DFT results

Formula; Symmetry; System; Functional; Remark; Result; lab value
NaLaSn2O6; I-42m; -; HSE06@PBE; -; calculated electronic band gap 3.24 eV; -
MoSSe; -; 2D sheet, in-plane εxx = εyy = +2%; SevenNet-0 (machine-learned potential); without LO-TO splitting; highest phonon wavenumber at q = 0 (without LO–TO splitting) 412 cm⁻¹; -
SbAsTa2O8; P1; -; DFT (PBEsol); -; "unit-cell parameter a 5.166 Å; b-axis lattice constant 5.531 Å; c 5.532 Å; ρ 7.303 g/cm^3; average nearest-neighbor distance 1.912 Å"; -
cubic perovskite PbTiO3; -; relaxed from Pmmm; DFT-LDA; -; "G_Hill 105.8 GPa; Young's modulus (Voigt–Reuss–Hill average) 271.3 GPa; relative energy E_rel (reference: P4mm structure) 17.44 meV atom⁻¹; Poisson's ratio νH in the Hill approximation 0.282; longitudinal wave velocity of the polycrystalline aggregate 6.366 km s⁻¹"; "PbTiO3 (P4mm): Young's modulus = 81 GPa (298 K); PbTiO3 (perovskite, P4mm): Poisson's ratio = 0.2 (ceramic, approximate)"
GaAlNP; P3m1; under biaxial strain of -3% in the (0001) plane; PET-OMat-S+D3(BJ) (machine-learned potential); -; "energy relative to the unstrained structure 17.32 meV atom⁻¹; direction-averaged in-plane stress σip (positive for tension) -6.333 GPa"; -
In4AlBN6; P3m1; at 12 GPa; DFT (PBEsol); -; "unit-cell parameter a 3.263 Å; c 15.92 Å; ρ 6.572 g/cm^3; average nearest-neighbor distance 1.912 Å; smallest first-neighbour distance of indium 2.067 Å; longest In bond length in the first coordination shell 2.116 Å"; -
WAs2; I4/mmm; -; MACE-MPA-0 (machine-learned potential); -; minimum optical phonon frequency ω_min at the Γ point (imaginary modes negative) 112.0 cm⁻¹; -
ordered Mg0.2Zn0.8O; Imm2; +2.4% uniaxial strain parallel to [010]; HSE06@PBE; -; calculated minimum direct band gap 2.858 eV; Mg0.2Zn0.8O (alloy, Fm-3m): smallest direct gap = 4.73 eV (film, abstract says band gap)
1T-PtSe2; -; -2% uniaxial strain parallel to [0001]; DFT-LDA; -; "near-Fermi-level density of states (DOS, window half-width ≈ 0.2 eV) 0.242 states/eV per atom; average vF 5.124 10⁵ m/s; energy relative to the unstrained structure 1.548 meV atom⁻¹; σ_uniaxial (tensile > 0) -1.209 GPa"; -
Sr2CaMoO6; Fm-3m; using the Ba2CaMoO6 cell parameters; HSE06@PBE; -; calculated minimum direct band gap 3.908 eV; unstrained Sr2CaMoO6 (P21/c): optical gap = 2.7 eV (at room temperature, from the onset of optical absorption)
LaGe2TaO6; P4/mmm; -; DFT-LDA; doubtful: it includes the strain energy of another functional's geometry; formation energy -1.81 eV per atom; -
Si3C2Ge; P63mc; -; PET-OMat-S (machine-learned potential); -; bulk modulus B0 137 GPa; -